Simulation summary

| Crystal | Symmetry | Case | expt. | Method | Result |
|---|---|---|---|---|---|
| Ca5Rh14B10 | Fmmm | - | - | r2SCAN | net magnetic moment μ 0.00 Bohr magnetons per atom |
| MgZrN2 | I41/amd | - | - | the study of doping limits (r2SCAN, against HSE06's band edges) | depth of the n-type pinning level below the bottom of the conduction band -0.59 eV; VBM-referenced Fermi energy at the hole-doping limit 1.24 eV; larger of the doping-limit offsets E_C − E_lim(n) and E_lim(p) − E_V 1.24 eV |
| Bi1 Pt1 Sb1(211) surface | P2_13 | - | - | r2SCAN+rVV10 | surface energy 1.12 J/m^2 |
| In4SnSe4 | Pa-3 | - | band gap 1.6 eV (powder, diffuse reflectance UV-visible spectroscopy) | HSE06 | calculated E_g (direct) 1.72 eV; calculated E_gap with SO coupling 1.57 eV |
| ThNi2P2 | P4/nmm | (111) surface, no spin | - | r2SCAN | work function Φ 3.89 eV |
| Mn1 Pt12 Ta3 | Im-3m | - | - | r2SCAN | cell volume per atom 15.5 Å^3/atom |
| Bi2 S1 Se2 | Pnma | cadmium on the bismuth site | - | the study of a defect in HSE06 (with r2SCAN+rVV10's lattice and size correction) | depth of the defect donor level from the conduction band edge (HSE06 hybrid functional) 0.91 eV; E_A − E_VBM of the defect (HSE06) 0.68 eV; deepest defect transition level measured from the nearer of the VBM and CBM (HSE06) 0.68 eV |
| Lu2 O6 U1 | P2/c | - | - | r2SCAN | net magnetic moment μ 0.00 Bohr magnetons per atom |
| Be1 Na6 O4(10-10) surface | P6_3mc | - | - | r2SCAN+rVV10 | surface energy 0.72 J/m^2 |
| wurtzite LiCl(10-10) surface | - | - | - | the study of adsorption in HSE06 (starting from r2SCAN's structures) | E_ads(H) from HSE06 2.28 eV |
| Ge1 I1 La1 | P-3m1 | - | - | rev-vdW-DF2 | net magnetic moment μ 0.00 Bohr magnetons per atom |
| Ca2 O4 Sn1 | Pbam | bismuth on the tin site | - | r2SCAN, against HSE06's band edges | donor level below the CBM 1.83 eV; acceptor transition level relative to the valence band maximum 2.85 eV; deepest defect transition level, from the nearer of the VBM and CBM 1.83 eV |